Simulation summary

compound & symmetry & measured & method & calculated energy band gap [eV] \\
\hline
LaCeFe2O6 & Pmc21, orthorhombic & - & HSE06 hybrid DFT & 2.3 \\
Ca2Zr5O12 & P-1, triclinic & - & HSE06 hybrid DFT & 5.6 \\
CaSiN2 & I-42d & CaSiN2 (orthorhombic, Pbca): optical gap = 4.16 eV (approximate value, diffuse reflection spectrum) & DFT (PBE) & 4.0 \\
magnesium antimonate & P-31m, trigonal & MgSb2O6 (P42/mnm): optical gap = 4.3 eV (powder, optical) & HSE06 hybrid DFT & 4.4 \\
La2HfN2Se2 & I4/mmm, tetragonal & - & an optimally tuned hybrid with spin-orbit coupling & 1.9 \\
barium aluminum tantalate & Fm-3m, cubic & - & HSE06 hybrid DFT & 5.2 \\
chalcopyrite lithium indium telluride & - & band gap = 1.5 eV (tetragonal, direct) & DD-r2SCANH with spin-orbit coupling & 2.4 \\
LiLuW2O8 & C2/c & - & HSE06 hybrid DFT & 5.1 \\
Hf2TaPt3Sn3 & I-4m2 & - & DFT (PBE) & 0.0 \\
In2ZrBr6 & Fm-3m, cubic & - & HSEsol & 3.3 \\
Zn2BPN4 & I-4, tetragonal & - & HSE06 hybrid DFT & 4.5 \\
KLa2Ru2Cl2 & Amm2, orthorhombic & - & r2SCAN+rVV10 & 0.0 \\
CuTiF6 & P4/mmm & - & HSE06 hybrid DFT & 1.5 \\
Re4CoSi & I422, tetragonal & - & r2SCAN meta-GGA & 0.0 \\
lithium aluminum disulfide & P-4m2, tetragonal & - & HSEsol & 4.1 \\
BaCdSe2 & I4/mcm & - & r2SCANh & 2.4 \\